At the r²SCAN level, V2AlC MAX phase ((0001)-plane biaxial strain: -2%) shows an ε_⊥ (normal to the (0001) plane) of 1.183 %.
According to PET-MAD-S 1.6 (machine-learned potential), Ge5Si9 (R3m) (remark: without LO-TO splitting) has an ω_max(Γ) of 494 1/cm.
At the r²SCAN level, HfTi2SiO8 (Pmmm) (P = 2.5 GPa) shows a first-shell Ti bond distance (max.) of 2.068 Å and a relative volume variation of -1.004 %.
According to PBE, Ca2CoNi2Ge2 (Pmma) has a maximum spin magnetic moment on a single atom of 0.720 μ_B.
According to PBEsol, AuGaO2 (R-3m) has a crystallographic density D_x of 10.35 g/cm³, an avg. NN distance r_NN of 2.018 Å, an a of 3.001 Å, a length of lattice vector c of 18.43 Å and an average of the 6 shortest interatomic distances from the Ga site of 1.999 Å.
At the WC level, Sc3C2I (P-3m1) shows a volume of 16.5 Å3/atom.
At the PET-OMat-S+D3(BJ) (machine-learned potential) level, B2 NaCl (Pm-3m) shows a ΔE relative to the B1 phase of 135.4 meV atom⁻¹.
According to LDA, ordered Hf0.4Ti0.6N (R-3m) has a density of states N(E) averaged over approximately E_F ± 0.2 eV of 0.405 states/eV per atom.
According to PBEsol, V2MnFe (P4/mmm) has a magnetic moment per atom of 0.13 μB per atom.
According to r²SCAN, normal spinel MgAl2O4 has a calculated band gap of 6.23 eV.
According to r²SCAN, SrMn2As2 (P-3m1) (spins alternating (11-20) planes) (remark: doubtful: it includes the strain energy of another functional's geometry) has an energy referenced to the solution from a ferromagnetic initial guess of -718.9 meV per Mn atom.
At the r²SCAN level, Sn3HfO8 (R-3) (remark: doubtful: it includes the strain energy of another functional's geometry) shows a heat of formation of -2.29 eV atom⁻¹.
According to PET-OMat-S (machine-learned potential), Ni3Cu3Sn2 (Pmm2) (P = 2 GPa) has a volume of 13.4 Å3/atom.
At the PBEsol level, TiAl (P-6m2) (P = 8 GPa) (remark: without LO-TO splitting) shows an ω_max(Γ) of 377 1/cm.
According to SCAN, NaYF4 (R-3m) has a volume of 13.5 Å3/atom.
At the r²SCAN level, K3Fe2F9 (P-62c) shows a magnetic moment per atom of 0.71 μB per atom.
At the PBE level, Ta (Im-3m) shows a volume of 18.2 Å3/atom. In experiments on Ta (Im-3m), the volume is 18.01 Å³/atom (diffraction).
At the PET-MAD-S 1.6 (machine-learned potential) level, SnGeSi6 (R3m) (at 2 GPa) shows a volume of 21.6 Å3/atom.
At the SevenNet-0 (machine-learned potential) level, Ba2HfZrO6 (P4/mmm) shows a bulk modulus B_0 of 157 GPa.
According to PBE, InAlTe2 (R-3m) (+2.4% uniaxial strain along [11-20]) has an average transverse strain of -0.888 %.
At the PBEsol level, an atomically thin sheet of Mn2AsPS6 (+6% equibiaxial in-plane strain) (remark: doubtful: the run may have ended in a false, metastable or unconverged electronic or spin state) shows an E_vac − E_F of 5.18 eV.
According to MACE-MPA-0 (machine-learned potential), cubic PbTiO3 (Pm-3m) (P = 6 GPa) has a volume of 12.2 Å3/atom. When PbTiO3 (P4mm) at ambient pressure is measured, the volume is 12.62 Å³/atom (298 K, diffraction).
According to MACE-MPA-0 (machine-learned potential), B2 LuAu has a bulk modulus B_0 of 97 GPa.
At the PBE0 level, GeSc2Se2Te2 (Imm2) shows a calculated lowest direct bandgap of 1.615 eV.
According to PBEsol, GdGa3O6 (Cm) has a crystallographic density D_x of 6.347 g/cm³, an avg. NN distance r_NN of 1.902 Å, an a of 12.63 Å, a lattice parameter b of 3.232 Å, a length of lattice vector c of 6.032 Å and a conventional unit-cell parameter β of 100.6 °.
At the GFN1-xTB (tight binding) level, ordered Ge0.375Si0.625 (P3m1) (remark: without LO-TO splitting) shows an ω_max(Γ) of 438 1/cm.
At the rev-vdW-DF2 level, Ge2Au2Te5 (P-3m1) shows an a of 4.193 Å, a length of lattice vector c of 15.20 Å, a crystallographic density D_x of 8.443 g/cm³, an avg. NN distance r_NN of 2.902 Å, a shortest Te–neighbor distance in the first coordination shell of 2.847 Å and a first-shell Te bond distance (max.) of 3.200 Å.
According to PBEsol, PdAgCuBi (P3m1) has a heat of formation of 0.22 eV atom⁻¹.
At the r²SCAN level, CsCl-type RuTi shows a density of states N(E) averaged over approximately E_F ± 0.2 eV of 0.226 states/eV per atom and a mean magnitude of the group velocity on the Fermi surface of 7.436 10⁵ m/s.
According to rev-vdW-DF2, ordered SnS0.5Se0.5 (Amm2) (with the lattice vectors of Pb2SSe) has a calculated band gap of 0.51 eV.
At the PBE+U level, Ni6CrO8 (R-3m) shows an a of 5.954 Å and a length of lattice vector c of 14.54 Å.
At the HSE06@PBE level, K3P (P63/mmc) shows a calculated lowest direct bandgap of 0.873 eV.